DFT results

Task: estimate the r²SCAN+rVV10 result for Sn5Sb2Te2 (P-3m1).
Answer: density 6.64 g/cm³, energy above competing phases 14 meV/atom, cohesive energy 3.19 eV/atom and states at Fermi level 0.16 per eV per atom

Q: What does r²SCAN+U, scaled to measurement give for tetragonal Sr2MgTeO6 (ion: Mn2+)?
A: The energy of Mn²⁺'s emission from r2SCAN+U is 1.99 eV.

Task: estimate the r2SCAN result for Pt8Ag14F (R-3m).
Answer: energy of formation -0.2 eV/atom

Task: estimate the r²SCAN, harmonic result for Co16Al15B (Fm-3m) (element: B).
Answer: lowest optical phonon at Γ (negative if imaginary) by r2SCAN 150 cm⁻¹, highest phonon at Γ without the LO shift by r2SCAN 445 cm⁻¹, lowest phonon among the waves that double the cell (negative if imaginary) by r2SCAN 95 cm⁻¹, most imaginary phonon (negative, or 0 if there is none) by r2SCAN 0 cm⁻¹, top of the phonon spectrum by r2SCAN 445 cm⁻¹ and mean phonon frequency by r2SCAN 281 cm⁻¹

Task: estimate the r2SCAN result for NaAc3CdO6 (R3m).
Answer: volume 18 Å³/atom

Task: estimate the r²SCAN+rVV10 result for Mg3Al2As4 (P-3m1).
Answer: volume 22 Å³/atom

Q: What does r²SCAN+rVV10 give for CaSiN2 (I-42d)?
A: The density is 3.36 g/cm³, the energy above competing phases is 13 meV/atom and the cohesive energy is 5.65 eV/atom.

Task: estimate the r2SCAN result for ZnBe4Se5 (P21).
Answer: electronic permittivity by r2SCAN 5.76

Q: What does r²SCAN+rVV10 give for NaLiSiB3 (R-3m)?
A: The net moment is 0.0 μB/atom.

Task: estimate the r2SCAN result for the PtCu2Be9(110) surface (P-4m2).
Answer: work function 4.7 eV

Task: estimate the r2SCAN result for MgS (Cm).
Answer: net moment 0.0 μB/atom

Task: estimate the r2SCAN result for CoAlGeO5 (P-1).
Answer: bulk modulus 180 GPa

Q: What does HSE06 give for Zn2I3Br (Cmc21)?
A: The volume is 40 Å³/atom.

Q: What does r2SCAN give for rock-salt SrSe (Fm-3m) (no spin)?
A: The volume is 31 Å³/atom.
Experimentally, SrSe (Fm-3m) has a volume of 30.23 Å³/atom (diffraction).

Task: estimate the r²SCAN+rVV10 result for MgIn3As3Te (R3m).
Answer: computed least direct gap 0.74 eV and computed band gap with spin-orbit coupling 0.57 eV

Task: estimate the r²SCAN+rVV10 result for the Cd7Sb2Te4(016) surface (C2/c) (remark: perhaps lowered by a distortion).
Answer: surface energy 0.4 J/m2